DFT results

linear response in r2SCAN gives HgZn10Tl in I41/amd a dimensionless e-ph coupling constant of 0.52.
linear response in r2SCAN predicts that AlB2-type MgB<sub>2</sub> has a dimensionless e-ph coupling constant of 0.67. In experiments on MgB2 (P6/mmm), the electron–phonon coupling constant is 0.89 (polycrystal, 87.7% dense, by McMillan's formula, McMillan formula with Tc = 39 K).
linear response in r2SCAN gives Ni2Be6Si in I41/amd a dimensionless e-ph coupling constant of 0.14.
linear response in r2SCAN predicts that Ta3B4 in Immm has a dimensionless e-ph coupling constant of 0.37.
linear response in r2SCAN gives ZnCa<sub>4</sub>Si<sub>7</sub> in No. 5 a dimensionless e-ph coupling constant of 0.39.
linear response in r2SCAN predicts that LiPdGe in P63/mmc (spin-orbit: if heavy) has a dimensionless e-ph coupling constant of 1.01.
linear response in r2SCAN gives Ti<sub>4</sub>P<sub>3</sub>S in No. 164 (spin-orbit: if heavy) a dimensionless e-ph coupling constant of 0.30.
linear response in PBEsol predicts that SnGaSr in No. 156 has a dimensionless e-ph coupling constant of 0.92.
linear response in r2SCAN predicts that ScNb5C6 in P-3m1 (spin-orbit: if heavy) has a dimensionless e-ph coupling constant of 0.86.
linear response in PBEsol gives Al<sub>3</sub>Ca in No. 166 a dimensionless e-ph coupling constant of 0.47.
linear response in r2SCAN predicts that NbTi<sub>3</sub>N<sub>4</sub> in No. 139 (spin-orbit: if heavy) has a dimensionless e-ph coupling constant of 1.16.
linear response in r2SCAN predicts that Ti<sub>4</sub>ScN<sub>5</sub> in No. 139 (spin-orbit: if heavy) has a dimensionless e-ph coupling constant of 0.77.
linear response in r2SCAN predicts that rock salt AlP in No. 225 (spin-orbit: if heavy) has a dimensionless e-ph coupling constant of 0.89.
linear response in PBEsol gives Bi<sub>2</sub>Pb<sub>3</sub>Pd in No. 129 a dimensionless e-ph coupling constant of 1.02.
linear response in r2SCAN predicts that AlTi<sub>2</sub>Mg<sub>3</sub>B<sub>12</sub> in No. 183 (spin-orbit: if heavy) has a dimensionless e-ph coupling constant of 0.35.
linear response in r2SCAN predicts that Heusler SnNi<sub>2</sub>Lu has a dimensionless e-ph coupling constant of 0.59.
linear response in r2SCAN predicts that B2 PdBe in Pm-3m (spin-orbit: if heavy) has a dimensionless e-ph coupling constant of 0.46.
linear response in r2SCAN gives GaCu<sub>14</sub>Ge in No. 38 a dimensionless e-ph coupling constant of 0.27.
linear response in r2SCAN predicts that Nb2B2C in R-3m has a dimensionless e-ph coupling constant of 1.06.
linear response in r2SCAN gives Tm4PtAl in F-43m a dimensionless e-ph coupling constant of 0.62.
linear response in PBEsol predicts that RuB<sub>2</sub> in No. 59 has a dimensionless e-ph coupling constant of 0.39. In experiments on it, the electron–phonon coupling constant is 0.37 (polycrystal, by McMillan's formula, McMillan formula).
linear response in r2SCAN predicts that Ti2GeSi3 in C2221 has a dimensionless e-ph coupling constant of 0.33.
linear response in r2SCAN gives Zn<sub>9</sub>Cu<sub>2</sub>Ba in No. 141 a dimensionless e-ph coupling constant of 0.36.
linear response in r2SCAN predicts that Al<sub>2</sub>B<sub>3</sub> in No. 166 has a dimensionless e-ph coupling constant of 0.49.